First-principles data

* Sr4Ag3AuBi4 [Cm]: TASK DOS near E$_{F}$ (about ±0.4 eV) 0.031 states/eV per atom
* trigonal Cd$_{4}$Mg$_{2}$Se$_{5}$Te [P3m1]: HISS calculated bandgap energy 1.51 eV
* rhombohedral SrLiP [R-3m]: SOGGA direction-averaged hole mass m$_{h}$ (harmonic mean) 0.725 m_e
* orthorhombic IrRu$_{7}$ [Cmm2]: GFN1-xTB (tight binding) lowest zone-centre optic mode frequency (negative when imaginary) 94.14 cm^-1
* trigonal GaZn$_{2}$Sc$_{3}$ [P-3m1]: HSE06 lowest zone-centre optic mode frequency (negative when imaginary) 106.5 cm^-1
* Cd4SnTe5 [I4/mmm]: LDA DOS near E$_{F}$ (about ±0.2 eV) 0.327 states/eV per atom
* orthorhombic Ga$_{3}$NiMg$_{2}$ [Pmm2]: PET-OMat-S (machine-learned potential) bulk modulus 62 GPa
* tetragonal SnTi$_{2}$Zr$_{2}$Sb [I4mm]: r2SCAN DOS near E$_{F}$ (about ±0.2 eV) 0.779 states/eV per atom
* Hf2MoFe [Fm-3m]: MACE-MPA-0 (machine-learned potential) bulk modulus 173 GPa
* TiVI6 [P-31m], on the lattice of ZrVI6: LDA total magnetic moment per atom 0.34 μB/atom
* rhombohedral Ga$_{2}$In$_{3}$Sb$_{5}$ [R3m]: r2SCAN formation energy from the elements -0.22 eV per atom
* rhombohedral MgSrAsCl [R3m]: HSE06 calculated bandgap energy 2.31 eV
* cubic Al$_{4}$HfSc [F-43m]: HSE06 lowest zone-centre optic mode frequency (negative when imaginary) 147.6 cm^-1
* tetragonal Zr$_{2}$HfAs$_{4}$ [I-42d]: PBEsol formation energy from the elements -0.96 eV per atom
* tetragonal W$_{3}$Ta$_{2}$Ti [P4/mmm]: optPBE-vdW lowest zone-centre optic mode frequency (negative when imaginary) 61.51 cm^-1
* KMgCuSe2 [P2/c]: r2SCAN (remark: without LO-TO splitting) maximum zone-center phonon frequency (no LO-TO splitting) 329 cm^-1
* trigonal BiSrCsBr$_{6}$ [P312], +1.6% (11-20) biaxial strain: r2SCAN lowest zone-centre optic mode frequency (negative when imaginary) 16.37 cm^-1, ⟨ε$_{∞}$⟩ 2.860, orientationally averaged refractive index in the long-wavelength limit 1.691
* rhombohedral NbLu$_{2}$LiO$_{6}$ [R3]: r2SCAN (remark: doubtful) average electron effective mass 3.14 m_e
* orthorhombic Zn$_{2}$CdMgO$_{4}$ [Cmmm], sheared by +0.75% between the [010] and [001] axes: DD-RSH-CAM calculated direct band gap 3.565 eV
* tetragonal CuRh$_{2}$Ge [P4/mmm]: HSE06 DOS near E$_{F}$ (about ±0.2 eV) 0.347 states/eV per atom, ⟨v$_{F}$⟩ 4.781 10⁵ m/s
* orthorhombic Ga$_{5}$InBa$_{4}$Si$_{2}$ [Imm2]: HSE12s calculated bandgap energy 0.00 eV
* CaAgPO4 [I-4]: PBEsol elastic modulus C$_{13}$ 56.81 GPa, elastic modulus C$_{33}$ 60.32 GPa, elastic modulus C$_{44}$ 7.36 GPa, Voigt-Reuss-Hill Poisson ratio ν$_{VRH}$ 0.440, longitudinal sound speed in the polycrystalline material 4.502 km/s, shear sound speed (polycrystalline) 1.475 km/s
* tetragonal ScY$_{2}$AgC [P4/mmm]: PET-MAD-S 1.6 (machine-learned potential) bulk modulus 81 GPa
* trigonal IrSrO$_{6}$I [P312]: BLYP (remark: without LO-TO splitting) maximum zone-center phonon frequency (no LO-TO splitting) 623 cm^-1
* rock salt InSe [Fm-3m]: LDA (remark: without LO-TO splitting) maximum zone-center phonon frequency (no LO-TO splitting) 106 cm^-1; vs experimental value: InSe (gamma (layered), R3m): highest zone-centre phonon = 227 cm⁻¹ (Raman)
* orthorhombic W$_{3}$TaCN$_{3}$ [Pmm2]: r2SCAN-L mean atomic volume 10.5 Å3/atom
* beta-GaSe [P63/mmc], -1.5% uniaxial strain along [1-100]: rVV10 (remark: without LO-TO splitting) maximum zone-center phonon frequency (no LO-TO splitting) 290 cm^-1; vs experimental value: unstrained GaSe (hexagonal layered (beta), P63/mmc): highest zone-centre phonon = 306.4 cm⁻¹ (single crystal, Raman scattering)
* triclinic CuY$_{3}$Se$_{6}$ [P-1]: r2SCAN+D3(BJ)-ATM mean atomic volume 24.9 Å3/atom
* monoclinic Tl$_{3}$La$_{3}$S$_{3}$TeSe$_{2}$ [Cm], sheared by +3.6% between the [100] and [010] axes: r2SCAN ε$_{s}$ 21.4
* VWTaRu [F-43m]: r2SCAN DOS near E$_{F}$ (about ±0.2 eV) 0.728 states/eV per atom, Voigt–Reuss–Hill shear modulus 107.6 GPa, E$_{VRH}$ 283.6 GPa, elastic modulus C$_{11}$ 436.6 GPa, elastic modulus C$_{12}$ 171.8 GPa, elastic modulus C$_{44}$ 93.61 GPa
* AgCu2Al [I4/mmm]: WC mean atomic volume 13.5 Å3/atom
* hexagonal close-packed Ru, +1.5% strain applied along the [0001] axis: GFN1-xTB (tight binding) lowest zone-centre optic mode frequency (negative when imaginary) 148.2 cm^-1